Computed values

compound & symmetry & method & result & expt. \\
\hline
Co2Mn3Si3 & P63/mcm & r²SCAN+rVV10 & formation energy from the elements -0.40 eV/atom & - \\
LiBF4 (lithium fluoroborate) & R-3 & DFT-HSE06 & computed energy band gap 11.13 eV & - \\
TiNaF4 & P21/c & r²SCAN+rVV10 & volume 13.0 A^3/atom & TiNaF4 (Pbcn): volume 13.21 Å³/atom (diffraction) \\
MoLi4O5 & I4 & r²SCANh & computed E_g (direct) 4.25 eV; theoretical density 3.85 g/cm³; energy relative to competing phases 33 meV atom⁻¹ & - \\
V2HfLi2O5 & C2/m & DFT-r2SCAN & volume 9.6 A^3/atom & - \\
Cu2TiZr & P3m1 & DFT-r2SCAN & volume 15.6 A^3/atom & - \\
Cr2SiO6 & P42/mnm & DFT-PBE & bulk modulus B 248 GPa & - \\
KSbF6 (potassium hexafluoroantimonate(V)) & Fm-3m & DFT-PBE & theoretical density 2.34 g/cm³; energy relative to competing phases -236 meV atom⁻¹; cohesive energy of the solid 3.86 eV/atom & KSbF6 (cubic, Ia-3): density 3.457 g/cm³ \\
RhScAs & F-43m & DFT-r2SCAN & theoretical density 6.73 g/cm³; cohesive energy of the solid 5.14 eV/atom; N(E_F) 0.84 per eV per atom & - \\
BaAl2O7B2 & R32 & DFT-r2SCAN & volume 14.9 A^3/atom & - \\
LuAsTe & P4/nmm & DFT-r2SCAN & volume 24.0 A^3/atom & - \\
PbCaBa & Pnma & DFT-r2SCAN & formation energy from the elements -0.79 eV/atom & - \\